Calculated properties

DFT-PBE predicts that spinel MgRh2O4 (no spin) has a mean atomic volume of 11 Å³/atom. In the lab, MgRh2O4 (Fd-3m) shows a volume of 11.08 Å³/atom (diffraction).

r2SCAN+rVV10 predicts that CsFeO2 (C2/c, No. 15) has a mean atomic volume of 20 Å³/atom.